Crystal	Space group	System	Functional	Remark	Result	measured
Na3H6NbO7	R3	-	DFT (PBE)	-	electron band mass 0.61 m_e	-
Cd2SSe	P-4m2, #115	under uniaxial strain of -2% in the [100] direction	Stillinger-Weber (force field)	-	minimum optical phonon frequency ω_min at the Γ point (imaginary modes negative) 117.4 1/cm	-
SrZrN2	R-3m, #166	-2.4% (0001) biaxial strain	DFT (LDA)	-	ε⊥ (normal to the (0001) plane) 1.107 %	-
Fe2SeTe	P-6m2, #187	+3% [1-100] uniaxial strain, lateral dimensions fixed	DFT (PBEsol)	-	mean nearest-neighbour (NN) spacing 2.466 Å; minimum first-shell distance around Te 2.608 Å; largest Te–ligand distance in the first coordination shell 2.625 Å	-
α-Hf	-	-1.5% (10-10) biaxial strain	PET-OMAD-S (machine-learned potential)	-	total energy per atom referenced to zero strain 5.625 meV per atom; direction-averaged in-plane stress σip (positive for tension) -2.763 GPa	-
AlCl3	C2/m, #12	+2.4% (001) biaxial strain	PBE+D3(BJ)	-	minimum optical phonon frequency ω_min at the Γ point (imaginary modes negative) 107.0 1/cm; average ε∞ 3.037; isotropically averaged refractive index n(λ → ∞) 1.743	unstrained AlCl3 (C2/m): refractive index = 1.56 (at 589 nm)
delta1-MoN	-	+0.8% (0001) biaxial strain	DFT (r2SCAN)	-	mean density of states in a window of roughly ±0.2 eV centred on EF 0.538 states/eV per atom; average Fermi velocity 6.353 10⁵ m/s; total energy per atom referenced to zero strain 2.600 meV per atom; direction-averaged in-plane stress σip (positive for tension) 5.174 GPa	-
CdHgZnTe3	Imm2, #44	-	Stillinger-Weber (force field)	-	average volume per atom 31.9 Å3/atom	-
AgLiSO4	P6_3, #173	-	DFT (PBE)	-	minimum optical phonon frequency ω_min at the Γ point (imaginary modes negative) -101.6 1/cm; average ε∞ 2.816; isotropically averaged refractive index n(λ → ∞) 1.678; birefringence (ne − no) 0.022	-
MnS2	Pnnm, #58	+4.5% (001) biaxial strain	RPBE	-	net magnetization 0.00 μB per atom	-
Fe2Co2PtNi	P4mm, #99	+3.6% (001) biaxial strain, out-of-plane dimension fixed	DFT (PBEsol)	-	net magnetization 1.70 μB per atom	-
Ga2AlN3	P-3m1, #164	-	DFT (PBE)	-	elastic modulus C33 532.0 GPa; elastic modulus C44 129.2 GPa	-
MgGa2GeN4	Pmm2, #25	+1% (001) biaxial strain	PET-MAD-S 1.6 (machine-learned potential)	-	average volume per atom 11.7 Å3/atom	-
wurtzite AlN	P63mc	+0.5% biaxial strain in the (10-10) plane	DFT (PBE)	without LO-TO splitting	highest-frequency Γ mode without LO–TO splitting 701 1/cm	AlN (F-43m): highest zone-centre phonon = 646 cm⁻¹ (film, infrared spectroscopic ellipsometry)
GeSn3S3Se5	P3m1, #156	-	HSE03	-	theoretical electronic band gap 0.49 eV	-
InCuO	Cmme	at 10 GPa	revPBE	-	theoretical electronic band gap 0.00 eV	-